{"compound": "antifluorite potassium hexabromorhenate(IV)", "system": "biaxial ε_∥ = -2%, (111) plane", "method": "HSE06@PBE", "remark": "not the ground state", "theoretical band gap [eV]": 2.5}
{"compound": "Ga3P2As", "space_group": "#9", "method": "HSE06@PBE", "theoretical band gap [eV]": 2.1}
{"compound": "Ga3Al2N5", "space_group": "R3m", "system": "+0.75% biaxial strain in the (0001) plane", "method": "r2SCAN meta-GGA", "volume [Å³/atom]": 11}
{"compound": "KBiTi2O6", "space_group": "#225", "method": "LDA (VWN)", "remark": "doubtful", "hole mass (harmonic mean over directions) [m_e]": 1.375}
{"compound": "LaBi2O4Cl", "space_group": "P4/mmm", "method": "DFT (PBEsol)", "mean electron effective mass [m_e]": 0.27}
{"compound": "InAlPCl", "space_group": "#160", "method": "DFT-LDA", "remark": "doubtful: it includes the strain energy of another functional's geometry", "formation energy [eV/atom]": -0.6}
{"compound": "NbW7", "space_group": "#65", "method": "GFN1-xTB (tight binding)", "volume [Å³/atom]": 17}
{"compound": "YIn2BN4", "space_group": "#139", "method": "DFT (PBEsol)", "remark": "doubtful", "hole mass (harmonic mean over directions) [m_e]": 0.522}
{"compound": "NbVO5", "space_group": "#8", "system": "biaxial ε_∥ = +3%, (001) plane", "method": "DFT (PBEsol)", "remark": "doubtful", "shortest distance from O to its first shell of neighbours [Å]": 1.607, "longest distance from O to its first shell of neighbours [Å]": 2.155}
{"compound": "half-Heusler HfNiSi", "system": "at 16 GPa", "method": "r2SCAN meta-GGA", "volume [Å³/atom]": 15}
{"compound": "Cd2ZnCl6", "system": "sheet, in-plane strain: +1.2%, biaxial", "method": "HSE06 hybrid DFT", "electron affinity [eV]": 3.0}
{"compound": "RbTbVO4", "space_group": "#57", "method": "PBE+U", "formation energy [eV/atom]": -2.9}
{"compound": "GeSiO4", "space_group": "P321", "system": "-1% uniaxial strain along [0001]", "method": "rigid-ion Morse (force field)", "volume [Å³/atom]": 18}
{"compound": "PtNiGe", "space_group": "#38", "method": "DFT (PBE)", "theoretical band gap [eV]": 0.0}
{"compound": "ordered InAs0.5P0.5", "space_group": "#156", "system": "biaxial ε_∥ = -1%, (0001) plane", "method": "PET-OMat-S (machine-learned potential)", "energy relative to the unstrained cell [meV/atom]": 2.065, "mean in-plane stress, positive in tension [GPa]": -1.193}
{"compound": "AuIn2Sn2", "space_group": "#15", "system": "+1.2% [001] uniaxial strain", "method": "DFT (PBE)", "longest distance from Sn to its first shell of neighbours [Å]": 3.127, "mean transverse strain [%]": -0.447}
{"compound": "TiSe", "space_group": "Pm-3m", "method": "r2SCAN meta-GGA", "density of states within about 0.4 eV of the Fermi level [states/eV per atom]": 0.478}
{"compound": "LaFeAl2O6", "space_group": "#155", "system": "cell parameters taken from LaLuAl2O6", "method": "DFT (PBE)", "largest spin moment on one atom [μB]": 3.926}
{"compound": "KCoO2", "space_group": "#82", "system": "(001) biaxial strain, ε_∥ = +1.5%, ε_⊥ = 0", "method": "DFT (PBE)", "mean distance to the nearest neighbour [Å]": 2.096, "shortest distance from K to its first shell of neighbours [Å]": 2.837, "longest distance from K to its first shell of neighbours [Å]": 2.837}
{"compound": "LiF2", "space_group": "#64", "method": "rVV10", "density [g/cm³]": 2.566, "mean distance to the nearest neighbour [Å]": 2.026, "lattice constant a [Å]": 5.390, "lattice constant b [Å]": 4.053, "lattice constant c [Å]": 5.324, "mean distance from the Li site to its 4 nearest neighbours [Å]": 2.026}
{"compound": "RbKNiAs2", "space_group": "#63", "method": "DFT (PBE)", "largest spin moment on one atom [μB]": 0.000}
{"compound": "NbAl", "space_group": "#65", "method": "DFT (PBEsol)", "volume [Å³/atom]": 16}
{"compound": "YPd2Si2", "space_group": "I4/mmm", "system": "on the lattice of YNi2Si2", "method": "r2SCAN meta-GGA", "density of states within about 0.2 eV of the Fermi level [states/eV per atom]": 0.397}
{"compound": "InFeO3", "space_group": "#194", "system": "shear strain of +5.4% between the [0001] and [11-20] directions", "method": "SCAN", "density of states within about 0.2 eV of the Fermi level [states/eV per atom]": 0.257, "spin polarisation near the Fermi level [%]": 40.26, "largest spin moment on one atom [μB]": 4.024}
{"compound": "ordered Ba0.5Ca0.5NbO3", "space_group": "#123", "system": "+0.75% [100] uniaxial strain", "method": "PET-MAD-S 1.6 (machine-learned potential)", "volume [Å³/atom]": 13}
{"compound": "VSe2", "system": "sheet, on the lattice of NbSe2", "method": "DFT (PBE)", "remark": "without LO-TO splitting", "highest zone-center phonon frequency [cm-1]": 314}
{"compound": "GaAlN2", "space_group": "Pmn21", "method": "DFT (PBE)", "volume [Å³/atom]": 11}
{"compound": "defect antifluorite Li6CoO4", "method": "LDA (VWN)", "largest spin moment on one atom [μB]": 2.353}
{"compound": "Ga7N2P3As2", "space_group": "#8", "method": "GFN1-xTB (tight binding)", "volume [Å³/atom]": 20}
{"compound": "MnSO4", "space_group": "Cmcm", "method": "DFT (PBEsol)", "volume [Å³/atom]": 12, "expt.": "volume 12.09 Å³/atom (diffraction)"}
{"compound": "ordered NiGe0.25Si0.75", "space_group": "#6", "system": "biaxial ε_∥ = -1%, (001) plane", "method": "MACE-MPA-0 (machine-learned potential)", "energy relative to the unstrained cell [meV/atom]": 1.875, "mean in-plane stress, positive in tension [GPa]": -2.447}
{"compound": "LiCuB2Si2", "space_group": "#164", "system": "at 3 GPa", "method": "DFT (PBE)", "volume [Å³/atom]": 12}